Simulation summary

We ran HSE12 on a (001) slab of InI₂ (~11 Å thick, outermost I replaced by Br) and found that its calculated lowest direct bandgap is 2.968 eV.
We ran PET-MAD-S 1.6 (machine-learned potential) on a neutral K vacancy defect (6-fold site) in K₂SnSeTe in #2 (30-atom cell, μi = μi(pure element)) and found that its energy of formation is 2.20 eV.
We ran DFT-r2SCAN on a neutral S vacancy defect (site 7 of 8) in NbWS₄ in #160 (36-atom cell, μi = μi(pure element)) (remark: doubtful: it includes the strain energy of another functional's geometry) and found that its energy of formation is 3.58 eV.
Measurements on Cu2ZnGeSe4 (I-42m) find a volume of 21.73 Å³/atom (diffraction). When Cu₂ZnGeSe₄ in #5 is calculated with PBEsol+D3(BJ), the volume per atom is 21.4 Å^3/atom.
We ran DFT-r2SCAN on the (110) surface plane of Rh₂NiGa₃ in #123 (8.5 Å thick film) and found that its vacuum work function is 4.81 eV.
We ran DFT-r2SCAN on Ba₃PbO₅ in #215 and found that its enthalpy of formation is -2.25 eV atom⁻¹.
When S substituting for Cl (site 2 of 2) in KLaIn2Cl6 in R3 (1 in 18) is calculated with DFT-HSE06 (remark: doubtful: it includes the strain energy of another functional's geometry), the substitution energy is 2.11 eV.
When a neutral Zn-on-Zr antisite defect (site 2 of 3) in YZr₅Zn₆ in #71 (24-atom cell, μi = μi(pure element)) is calculated with OFR2 (remark: doubtful: it includes the strain energy of another functional's geometry), the energy of formation is 1.01 eV.
When Ti6V6CrCu2 in Fmmm is calculated with r²SCAN+rVV10 (remark: doubtful: it includes the strain energy of another functional's geometry), the mixing energy relative to Ti₂V₂Cu and Ti₂V₂Cr in the I4/mmm structure is 1.184 meV per atom.
We ran r²SCAN+SOC on the (001) surface plane of Zr₈Au in #139 (6.3 Å thick film) and found that its vacuum work function is 3.72 eV.
When Ba₉LaAu₄Bi₂ in #12 (two widely spaced dopants) is calculated with DFT-r2SCAN, the unit cell dimension a is 12.82 Å, the unit-cell parameter b is 15.15 Å, the c is 12.79 Å and the shortest La–La distance is 9.047 Å.
When Sc-site Zr (site 2 of 2) in MgSc₄Ag₅ in #123 (on 1 of 16 sublattice sites) is calculated with DFT-r2SCAN, the mean density of states in a window of roughly ±0.4 eV centred on EF is 0.779 states/eV per atom.
We ran PBEsol+DMFT on TiCr2AlC2 in P63/mmc and found that its largest screened d-shell local moment in the paramagnetic phase is 0.785 μ_B and its instantaneous d-shell moment (maximum over sites) is 2.075 μ_B.
We ran vdW-DF2 on the (110) surface plane of HfTiCoIn in #99 (8.4 Å thick film) and found that its net magnetic moment μ is 0.00 μB per atom.
We ran DFT-PBEsol on a neutral O vacancy defect (site 3 of 8) in Mg₃Al₂GeO₈ in #8 (28-atom cell, μi = μi(pure element)) and found that its energy of formation is 3.57 eV.
When the (101̄0) surface plane of TiV₂ in #194 (13.0 Å thick film) is calculated with DFT (LDA), the vacuum work function is 4.19 eV.
When Sn substituting for Al (site 1 of 3) in Ca2IrPt3Al4 in C222 (1 in 12) is calculated with r²SCAN+SOC (remark: doubtful: it includes the strain energy of another functional's geometry), the substitution energy is 0.93 eV.
We ran DFT-PBEsol on MgZr3 in R-3m and found that its lowest zone-center optical phonon frequency (negative if imaginary) is 65.92 cm⁻¹.
We ran DFT-HSE06 on ordered Cs₀.₄Na₀.₆Br in #12 and found that its volume per atom is 35.8 Å^3/atom.
When the (100) surface plane of gamma-TeO₂ in #19 (4.3 Å thick film) is calculated with DFT-PBEsol, the ionization energy is 6.08 eV.
We ran DFT-HSE06 on the neutral F interstitial in Cd₅Zn₂Se₃Te₄ in #1 (28-atom cell, μi = μi(pure element)) (remark: doubtful: it includes the strain energy of another functional's geometry) and found that its energy of formation is -1.35 eV.
We ran r²SCAN+rVV10 on neutral interstitial Se in Cs₂MnSe₂ in #72 (supercell size: 30 atoms) (remark: not the ground state) and found that its net spin magnetic moment per cell is 30 μ_B and its largest on-site spin moment is 4.436 μ_B.
We ran DFT (LDA) on Ba₂RhAuN in #123 and found that its volume per atom is 23.2 Å^3/atom.
We ran PET-OMAD-S (machine-learned potential) on NbPd₆Au₂ in #71 and found that its bulk modulus B is 189 GPa.